Calculated properties

[r2SCAN+U+rVV10] tetragonal scheelite BiO₄V: volume per atom = 13 Å3/atom [experiment: BiO4V (Pbcn): volume 13.51 Å³/atom (diffraction)]
[r²SCAN] GeSn₂Zr₆ in P6̄2m: volume per atom = 22 Å3/atom
[r2SCAN+rVV10] Ba₃GeO in Pnma: volume per atom = 30 Å3/atom
[HSE06+D3] ZnSbO2F in P21: volume per atom = 15 Å3/atom
[r²SCAN] AgCuF₅ in P1̄: volume per atom = 14 Å3/atom
[r²SCAN] TiVO2 in R-3m: volume per atom = 10 Å3/atom
[r²SCAN] RhTc₂V in Cmcm: volume per atom = 14 Å3/atom
[r²SCAN] Pd₄S in P4̄2₁c: volume per atom = 15 Å3/atom
[r²SCAN] Mo₃O₈Zn₂ in R3m: volume per atom = 12 Å3/atom [experiment: Mo3O8Zn2 (P63mc): volume 11.00 Å³/atom (18 K, diffraction)]
[r²SCAN] BaBr₃Cs in Cmcm: volume per atom = 44 Å3/atom
[rev-vdW-DF2] F₃LiSn in R3m: volume per atom = 13 Å3/atom
[r²SCAN] AuCsF₄ in Immm: volume per atom = 19 Å3/atom
[r²SCAN] V7O3 in C2/m: volume per atom = 11 Å3/atom
[r²SCAN] LiPbLuO4 in Cmc21: volume per atom = 12 Å3/atom
[r2SCAN+rVV10] Cl₄F₆O₂ in P1̄: volume per atom = 17 Å3/atom
[GGA-PBE] BLaO₆W in P2₁: volume per atom = 13 Å3/atom